Computed values

[PET-OMat-S+D3(BJ) (machine-learned potential)] Ba2 O8 Sr1 Ta2 (space group R-3m, #166) (remark: without LO-TO splitting): top optical phonon = 879 cm⁻¹
[DFT-r2SCAN] Co5 Ge3 Ni1 (space group P63/mcm, #193): density of states within about 0.4 eV of the Fermi level = 0.761 states/eV per atom, spin polarisation near the Fermi level = -10.68 %, largest spin moment on one atom = 1.394 μB
[r2SCAN+D3(BJ)] C3H5N9 (space group P-1, #2), +2% equibiaxial strain in (001): energy relative to the unstrained cell = 0.970 meV/atom, mean in-plane stress, positive in tension = 0.787 GPa
[BEEF-vdW] Ag9 Al5 Si1 (space group R3, #146) (remark: doubtful: it includes the strain energy of another functional's geometry): energy of formation = 0.1 eV per atom
[BEEF-vdW] Rh1 Sn2 (space group Fm-3m, #225) (remark: doubtful: it includes the strain energy of another functional's geometry): energy relative to the Fddd structure = -40.53 meV/atom
[r2SCAN+SOC] As1 C1 Mo3 (space group Cmcm, #63), +1.5% (001) biaxial strain, out-of-plane dimension fixed: density of states within about 0.2 eV of the Fermi level = 0.754 states/eV per atom, energy relative to the unstrained cell = 8.551 meV/atom, mean in-plane stress, positive in tension = 6.399 GPa
[DFT-PBEsol] MgSnN2O8 (space group C2/m): volume = 10 Å³ per atom
[DFT-r2SCAN] Co7 Fe1 (space group Fm-3m, #225): volume = 11 Å³ per atom
[TM] TiMn2Ga (space group P4/mmm) (remark: doubtful: it includes the strain energy of another functional's geometry): energy of formation = -0.3 eV per atom
[DFT-HSE06] A15 Nb3Pt (space group Pm-3n, #223): volume = 17 Å³ per atom [measured: volume = 16.96 Å³/atom (diffraction)]
[MACE-MPA-0 (machine-learned potential)] Ta2Mn3Au (space group P63/mmc): lowest optical phonon at the zone centre (negative if imaginary) = 46.72 cm⁻¹
[sX-LDA] ordered Mg0.25Hg0.5Zn0.25Te (space group I-4, #82), constrained to the CdHg2ZnTe4 lattice: theoretical smallest direct gap = 1.098 eV
[DFT-PBEsol] F6 Hg1 Rb2 (space group Fm-3m, #225): volume = 18 Å³ per atom
[B1WC] Bi1 Ge1 I6 Tl1 (space group P312, #149): theoretical smallest direct gap = 2.588 eV
[DFT-PBEsol] Ga2ScB2N5 (space group R3m), on the lattice of Ga2AlB2N5: onset of strong absorption (10 per μm) = 3.509 eV, reflectance at 589 nm = 20.67 %, refractive index at 589 nm = 2.667, extinction coefficient at 589 nm = 0.000, refractive index at 193 nm = 2.530, extinction coefficient at 193 nm = 1.171
[SevenNet-0 (machine-learned potential)] Hf2 Mg2 Sc1 (space group I4/mmm, #139): volume = 23 Å³ per atom
[SevenNet-0 (machine-learned potential)] Cu2 F4 O2 Ru1 (space group C2/m, #12): lowest optical phonon at the zone centre (negative if imaginary) = 60.99 cm⁻¹
[r2SCAN+rVV10] Ge1 Lu1 O6 Te1 (space group P312, #149) (remark: doubtful: it includes the strain energy of another functional's geometry): energy of formation = -2.1 eV per atom
[DFT-PBEsol] Mn1 Sc1 Sn1 (space group Pnma, #62): density = 6.293 g/cm³, mean distance to the nearest neighbour = 2.736 Å, lattice constant a = 6.918 Å, lattice constant b = 4.175 Å, lattice constant c = 7.989 Å, mean distance from the Sn site to its 9 nearest neighbours = 2.824 Å
[DFT (LDA)] C4H4I2 (space group P-1) (remark: doubtful: it includes the strain energy of another functional's geometry): energy of formation = 0.1 eV per atom
[DFT-HSE06] B2 PdIn, +1.5% equibiaxial strain in (111): density of states within about 0.2 eV of the Fermi level = 0.254 states/eV per atom, mean Fermi velocity = 14.12 10⁵ m/s, mean in-plane stress, positive in tension = 2.676 GPa
[DFT-PBEsol] Ir1 Rh1 Ta6 (space group Pm-3, #200), constrained to the Mo6IrRh lattice: density of states within about 0.2 eV of the Fermi level = 0.526 states/eV per atom
[DFT-PBEsol] Al2 Cd4 Sr3 (space group C2/m, #12), constrained to the Sr3Al2Sn4 lattice: mean distance to the nearest neighbour = 2.952 Å, mean distance from the Cd site to its 3 nearest neighbours = 2.824 Å
[DFT-r2SCAN] PtAgRu6 (space group P2/m), on the lattice of CoAgRu6: elastic Debye temperature = 475.8 K